Debye temperature: calculated and measured

NbReSi (P-62m)
- lab: 331 K (hexagonal ZrNiAl-type, calorimetric, heat capacity)
- calculated, DFT-r2SCAN: 460 K

aurostibite (AuSb2)
- lab: 152 K (from 197Au recoil-free fraction, Mössbauer recoil-free fraction)
- calculated, PET-OMAD-S (machine-learned potential): 180.3 K
- calculated, DFT-r2SCAN: 200 K
- calculated, DFT-PBEsol: 196.1 K

cubic Y2O3
- lab: 451 K
- lab: 460 K (bixbyite)
- calculated, DFT-PBEsol: 482 K
- calculated, PBE0: 497 K
- calculated, DFT-r2SCAN: 490 K
- calculated, DFT-PBE: 478 K
- calculated, DFT-HSE06: 497 K

B6As (R-3m)
- lab: 940 K (boron carbide type, rhombohedral, from elastic constants, from sound velocities)
- calculated, DFT-r2SCAN: 1113 K

BaIr2As2 (I4/mmm)
- lab: 202 K (polycrystal, calorimetric, T³ term of the heat capacity)
- calculated, DFT-r2SCAN: 253 K
- calculated, PET-MAD-S 1.6 (machine-learned potential): 246.9 K
- calculated, MACE-MPA-0 (machine-learned potential): 229.4 K
- calculated, DFT-PBEsol: 249.1 K
- calculated, PET-OMat-S (machine-learned potential): 230.5 K

SrSi2 (P4132)
- lab: 380 K (polycrystal, from elastic constants, quoted from Hashimoto et al.)
- calculated, DFT-PBE: 352.4 K
- calculated, DFT-PBEsol: 345.3 K
- calculated, PET-OMat-S (machine-learned potential): 344.4 K
- calculated, DFT-r2SCAN: 371.9 K
- calculated, PET-OMAD-S (machine-learned potential): 348 K

YbCoIn5 (P4/mmm)
- lab: 216 K (single crystal, calorimetric, T^3 term of heat-pulse specific heat below about 6 K)
- calculated, DFT-r2SCAN: 249 K

LuCuAs2 (P4/nmm)
- lab: 215 K (polycrystal, calorimetric, heat-pulse calorimetry)
- calculated, DFT-r2SCAN: 295 K

Ni2TaAl (Fm-3m)
- lab: 299 K (calorimetric, low-temperature specific heat)
- calculated, EAM (force field): 237.9 K
- calculated, DFT-PBEsol: 343.4 K
- calculated, PET-OMat-S (machine-learned potential): 325.1 K
- calculated, DFT-r2SCAN: 356.1 K
- calculated, DFT-HSE06: 373.9 K

C11b MoSi2
- lab: 684 K
- lab: 759 K (single crystal, from elastic constants, from pulse-echo elastic constants at room temperature)
- calculated, PET-OMAD-S (machine-learned potential): 693.5 K
- calculated, DFT-PBEsol: 756.5 K
- calculated, CHGNet 0.3.0 (machine-learned potential): 362.9 K
- calculated, DFT-r2SCAN: 768.8 K
- calculated, WC: 750.5 K

Li2IrSi3 (P63/mmc)
- lab: 486 K (polycrystal, calorimetric, T^3 term of normal-state heat capacity below 7 K)
- calculated, DFT-r2SCAN: 504 K
- calculated, MACE-MPA-0 (machine-learned potential): 399.2 K
- calculated, DFT-PBEsol: 487 K

rock-salt EuS (Fm-3m)
- lab: 276 K (NaCl type, from elastic constants)
- lab: 262 K (cubic)
- lab: 205 K (NaCl type, 298 K, diffraction, X-ray Debye-Waller factors)
- calculated, DFT-PBE: 280 K
- calculated, DFT-HSE06: 277 K
- calculated, DFT-PBEsol: 293 K
- calculated, LAK: 285 K
- calculated, vdW-DF-cx: 290 K